Calculated properties

According to r²SCAN+rVV10, LaTe2S in No. 63 has a mean atomic volume of 32 Å³ per atom.
According to r²SCAN, K2SnNb3O8F in No. 8 has a mean atomic volume of 13 Å³ per atom.
According to r²SCAN, Rb3Cu5O4 in No. 2 has a mean atomic volume of 23 Å³ per atom.
At the r²SCAN+rVV10 level, WSBr in No. 216 shows a mean atomic volume of 20 Å³ per atom.
At the vdW-DF-cx level, PdPtSe2 in No. 47 shows a mean atomic volume of 22 Å³ per atom.
According to r²SCAN, Y2Th2N3 in R-3m has a mean atomic volume of 18 Å³ per atom.
According to r²SCAN+rVV10, In2GeCl6 in No. 225 has a mean atomic volume of 25 Å³ per atom.
According to r²SCAN, HfGeO4 in No. 65 has a mean atomic volume of 11 Å³ per atom. Experiment gives HfGeO4 (I41/a) a volume of 10.34 Å³/atom (diffraction).